Computed values

Compound, Space group, Case, Functional, Remark, Result, measured
RuNiGe2, Pmn21, "(010)-oriented surface, film 17.0 angstroms in thickness", rev-vdW-DF2, -, work function 4.73 eV, -
HgZnSSe, P3m1, "(11-20) surface, 8.1 Å film", RPBE, -, electron affinity 4.04 eV, -
Sn3SSe3Te2, -, "As_Se (site 3 of 3) in a sheet, with 11.1% arsenic", r²SCAN, -, height between the outermost atoms 3.506 Å; mean distance from the doped site to its 3 nearest neighbours 2.697 Å; change in area per atom -1.231 %, -
NaAlSi, P4/nmm, "Ga_Si, site fraction 1/8", r²SCAN, -, substitution energy 0.20 eV, -
In3GaSe4, Pm, "atomically thin sheet, 2L", PBE+D3(BJ), doubtful, ionization energy 5.51 eV, -
rutile titanium dioxide, P42/mnm, "(100)-oriented surface, film 11.5 angstroms in thickness", GGA-PBE, -, computed band gap 2.12 eV, "bulk TiO2 (rutile, P42/mnm): band gap = 3.0 eV (bulk)"
zinc-blende SiGe, F-43m, -, RPBE, -, volume 22.6 Å³/atom, -
PdNiGe, Pmn21, "(100)-oriented surface, film 5.8 angstroms in thickness", r²SCAN, -, density of states within about 0.2 eV of the Fermi level 0.591 states/eV per atom, -
HfZrO4 (HZO), P21/m, "(010)-oriented surface, film 3.6 angstroms in thickness", SevenNet-0+D3(BJ) (machine-learned potential), -, surface energy 1.20 J/m2, -
GeSb2Te4, R3m, "Bi substituting for Sb (site 2 of 2), 1 in 8", rev-vdW-DF2, -, substitution energy -0.20 eV, -
LiCaMg2, P4/mmm, -, GGA-PBE, -, computed band gap 0.00 eV, -
phenacite-type germanium nitride, -, "neutral H_i, 28-atom host supercell, N-rich regime", r²SCAN, doubtful: it includes the strain energy of another functional's geometry, formation energy 1.78 eV, -
BaSrBiNbO6, I-4, -, LDA (VWN), doubtful: it includes the strain energy of another functional's geometry, energy of mixing from Ba2BiNbO6 and Sr2BiNbO6 in the I4/m structure -0.037 meV/atom, -
beta-tin nitride, -, "(0001)-oriented surface, film 8.6 angstroms in thickness", r2SCAN+rVV10, -, ionization energy 5.94 eV, Sn3N4 (Fd-3m): ionisation energy = 5.9 eV (film)
2H-tin disulfide, -, "atomically thin sheet, 3L", PBEsol+D3(BJ), -, ionization energy 6.66 eV, "SnS2 (P-3m1): ionisation energy = 6.44 eV (single crystal, 300 K, slight surface contamination, possible band bending, XPS)"
C49 zirconium disilicide, -, "(001)-oriented surface, film 7.4 angstroms in thickness", GGA-PBE, -, surface energy 1.51 J/m2, -
Al6P3As2Sb, C2, "(100)-oriented surface, film 6.0 angstroms in thickness", LAK, doubtful: it includes the strain energy of another functional's geometry, surface energy 0.98 J/m2, -
Ta2W3CN4, P-6m2, "O_N (next to 6 W), with 25% oxygen", GGA-PBE, -, density of states within about 0.4 eV of the Fermi level 0.336 states/eV per atom, -
FeCo3, P-6m2, "(11-20)-oriented surface, film 6.1 angstroms in thickness", EAM (force field), -, surface energy 2.16 J/m2, -
Au2Ge, I41/amd, -, r2SCANh, -, computed band gap 0.00 eV, -
NbC, F-43m, "(110) surface, 8.6 Å film", PW91, -, work function 4.00 eV, NbC (Fm-3m): work function = 4.02 eV (298 K)
wurtzite GaAs, P63mc, -, HSE06@PBE, -, computed band gap 1.15 eV, "GaAs (phase not stated): band gap = 1.42 eV (300 K, from Varshni fit)"
KLaTi2O6, I-42m, -, GGA-PBE, -, mean electronic relative permittivity 6.659, -
CdTeMoO6, P-421m, "Al_Cd, site fraction 1/4", PBE+D3(BJ), doubtful, net spin moment of the cell 0.398 μB; largest spin moment on one atom 0.061 μB, -
Sb2Te3 (antimony telluride), R-3m, "atomically thin sheet, 1-layer slab", r2SCAN+rVV10, doubtful: it includes the strain energy of another functional's geometry, formation energy -0.07 eV/atom, -
GaAlNAs, R3m, "(11-20)-oriented surface, film 5.4 angstroms in thickness", GGA-PBEsol, -, electron affinity 4.74 eV, -
TiIrO4, Cmmm, "neutral H_i, 24 atoms per supercell, pure elements as reference", r2SCAN+rVV10, doubtful: it includes the strain energy of another functional's geometry, formation energy -0.51 eV, -
In2Ga3PAs4, I-4m2, -, PET-OMat-S (machine-learned potential), -, shear modulus (Hill average) 32.33 GPa; Young's modulus (Hill average) 81.31 GPa; elastic constant C11 105.3 GPa; elastic constant C12 21.21 GPa; elastic constant C13 41.10 GPa; elastic constant C33 85.48 GPa, -
BeGeAsP, I212121, -, PBE+D3, -, formation energy -0.21 eV/atom, -
2H-aluminum phosphide, -, -, HSE06@PBE, -, computed band gap 2.68 eV, AlP (F-43m): band gap = 2.49 eV
wurtzite aluminum nitride, P63mc, "neutral V_Al, 36-atom simulation cell", r²SCAN, -, computed widest gap near the Fermi level 3.328 eV; computed gap between filled and empty levels 0.603 eV, "undoped AlN (2H, P63mc): band gap = 6.2 eV (direct)"
MoCrC2, P-3m1, -, GGA-PBEsol, -, elastic constant C13 224.4 GPa; elastic constant C33 805.4 GPa; elastic constant C44 313.1 GPa; Poisson's ratio (Hill average) 0.224; longitudinal speed of sound in a polycrystal 9.409 km/s; transverse speed of sound in a polycrystal 5.614 km/s, -